Simulation summary

Compound; Space group; System; Functional; Remark; Result; experiment
Al4 Sr1; #139; with the lattice vectors of SrGa₄; DFT-PBEsol; -; "mean nearest-neighbour (NN) spacing 2.708 angstrom; avg. 1NN shell distance (Al site) 2.599 angstrom"; -
Hf1 S8 Sn2 Ti1; #12; applied [100]–[010] shear of +4.5%; GLLB-SC; -; calculated minimum direct band gap 0.837 eV; -
ordered In₀.₇₅Ga₀.₂₅Se; #121; -; DFT-r2SCAN; -; lowest optical phonon frequency at Γ (imaginary shown as negative) -42.44 cm-1; -
ScMn6P4; P-6m2; -; DFT-PBE; -; magnetization M 0.7 Bohr magnetons per atom; -
Na3Cl2Br; Immm; -; WC; -; cell volume per atom 24 A^3/atom; -
Ir2 Mg1 O4; #227; (001)-plane biaxial strain: +3%, cell clamped out of plane; DFT-PBEsol; doubtful; orientationally averaged effective hole mass (harmonic average) 4.180 m₀; -
Hf1 Si4 Ta1 Zr2; #25; -; LAK; -; D(E) averaged from about 0.2 eV below to about 0.2 eV above E_F 0.416 states/eV per atom; -
Cu1 Rb5 Se3; #189; (11-20)-plane biaxial strain: +3%, cell clamped out of plane; DFT-r2SCAN; -; lowest optical phonon frequency at Γ (imaginary shown as negative) 24.78 cm-1; -
Cu2 S3 Sc2 Se1; #5; uniaxial strain ∥ [100]: -3%, transverse dimensions constant; DFT-PBEsol; -; "mean nearest-neighbour (NN) spacing 2.311 angstrom; shortest Cu–X distance (X in the first shell) 2.247 angstrom; first-shell Cu bond distance (max.) 2.410 angstrom"; -
Pt1 S8 Zr3; #166; (11-20) biaxial strain, ε = -1%; GFN1-xTB (tight binding); -; calculated minimum direct band gap 0.692 eV; -
Cl4 P4 W6 Y1; #2; -1.6% uniaxial strain parallel to [010]; DFT-PBE; -; "first-shell W bond distance (max.) 3.069 angstrom; strain averaged over the two transverse directions 0.254 %"; -
Ge1 Mg1 N2; #160; (0001) biaxial strain, ε = +0.75%; PET-OMat-S (machine-learned potential); without LO-TO splitting; ω_max(Γ) 779 cm-1; -
Ge1 Pt2 Ru2 Si3; #6; -; DFT-PBEsol; doubtful: it includes the strain energy of another functional's geometry; formation energy from the elements -0.6 eV/atom; -
Sc3InAl2N6; P4mm; +1.6% biaxial strain in the (001) plane, other dimensions held; PET-MAD-S 1.6 (machine-learned potential); without LO-TO splitting; ω_max(Γ) 810 cm-1; -
Ni2AgCu3; Pm; +1.2% biaxial strain in the (001) plane; EAM (force field); -; "total energy per atom referenced to zero strain 1.837 meV atom⁻¹; mean in-plane stress σ_∥ (positive = tensile) 1.863 GPa"; -
MgHfO3; P4mm; -; DFT (LDA); -; cell volume per atom 13 A^3/atom; -
Mg1 S1; #186; -; PBE0; -; calculated bandgap energy 5.1 eV; -
La1 O3 Y1; #156; (0001) biaxial strain, ε = +2%; DFT-PBEsol; -; ε_⊥ (normal to the (0001) plane) -2.391 %; -
K1 Na5 S6; #38; -; DFT (LDA); -; "lattice parameter a 5.214 angstrom; cell length b 13.17 angstrom; c-axis length 7.690 angstrom; volumetric mass density 2.178 g/cm3; mean nearest-neighbour (NN) spacing 2.484 angstrom"; -
NaGaBiI; P63mc; -; PET-OMAD-S (machine-learned potential); without LO-TO splitting; ω_max(Γ) 174 cm-1; -
In4N3As; P3m1; -; SevenNet-l3i5 (machine-learned potential); -; cell volume per atom 19 A^3/atom; -
SnGe3Se3Te; Pm; -; PW91; doubtful; electron band mass 0.38 m₀; -
Al3 As3 Ga2 P2; #8; -; DFT-PBEsol; -; cell volume per atom 22 A^3/atom; -
Al1 Ga1 O6 Sc2; #8; with the lattice vectors of In₂GaAlO₆; DFT-r2SCAN; -; electron band mass 0.58 m₀; -
Cd1 O3 Sn1; #155; with the lattice vectors of ZnSnO₃; DFT-r2SCAN; -; electron band mass 0.24 m₀; -
Mo1 Na2 O3; #12; -; PET-OMat-S (machine-learned potential); "doubtful: it relaxed to a cell whose proportions differ from the given one's by over 8%; without LO-TO splitting"; ω_max(Γ) 528 cm-1; -
Ga2 In1 O6 Sc1; #156; P = 2 GPa; HSEsol; -; calculated bandgap energy 3.6 eV; -
wurtzite GaN; P63mc; -; PET-OMat-S (machine-learned potential); -; formation energy from the elements -0.5 eV/atom; formation enthalpy -160 kJ/mol
CSi3; R3m; -; DFT-PBE; -; "volumetric mass density 2.694 g/cm3; mean nearest-neighbour (NN) spacing 2.031 angstrom; lattice parameter a 3.407 angstrom; c-axis length 17.71 angstrom; avg. NN distance at the C site (4 neighbors) 2.012 angstrom"; -
O2 Te1 Y2; #139; (001) biaxial strain, ε = +1%; CHGNet 0.3.0+D3(BJ) (machine-learned potential); -; "total energy per atom referenced to zero strain 1.884 meV atom⁻¹; mean in-plane stress σ_∥ (positive = tensile) 1.654 GPa"; -
Mn1 Te2; #227; -; PET-OMat-S (machine-learned potential); -; cell volume per atom 27 A^3/atom; Mn1 Te2 (Pa-3): volume 27.89 Å³/atom (diffraction)
Hf1 Nb1 S8 Sn2; #8; (100) biaxial strain, ε = +0.5%; PBE+D3(BJ); -; "first-shell Hf bond distance (max.) 2.588 angstrom; ε_⊥ (normal to the (100) plane) -0.336 %"; -